DFT results

Ruddlesden-Popper SnBa2O4, uniaxial strain ∥ [110]: -1% | DFT-HSE06 | calculated lowest direct bandgap 4.735 eV
ZnPd5 (#65) | DFT-PBEsol | Debye temperature from elastic constants 309.9 K
Mg3Y3Zn2Al (P-62m) | DFT-HSE06 | N(E) within ~0.2 eV of EF 0.388 states/eV per atom
anti-CdI2-type W2C | BEEF-vdW | N(E) within ~0.2 eV of EF 0.498 states/eV per atom | average Fermi velocity 6.589 10⁵ m/s
Sr2PdAg (R3m) | PET-MAD-S 1.6 (machine-learned potential) | stiffness matrix element C44 13.07 GPa | polycrystalline Poisson's ratio ν (Hill average) 0.319 | polycrystalline longitudinal sound velocity 3.317 km s⁻¹ | isotropic aggregate VS 1.710 km s⁻¹ | Debye temperature from elastic constants 173.6 K
ZnSiO3 (#161) | r2SCAN+D3(BJ) | calculated lowest direct bandgap 4.673 eV
TaP (#109) | DFT-PBEsol (remark: without LO-TO splitting) | ω_max(Γ) 409 cm-1 [experiment: highest zone-centre phonon = 410.9 cm⁻¹ (non-centrosymmetric body-centred tetragonal (NbAs type), single crystal, 300 K, polarized micro-Raman)]
AlGaIn2As4 (#115) | SCAN0 | calculated band gap 1.93 eV
CaLi4Sb2 (#166) | PET-OMAD-S (machine-learned potential) (remark: without LO-TO splitting) | ω_max(Γ) 401 cm-1
ZnSnF6 (R-3) | N12-SX | calculated lowest direct bandgap 6.041 eV
ScY2MgAs (#123) | SevenNet-0 (machine-learned potential) | compression modulus 49 GPa
GeSb2Se2Te2 (#166), ε_biax = +2% in the (10-10) plane | DFT-r2SCAN (remark: without LO-TO splitting) | ω_max(Γ) 174 cm-1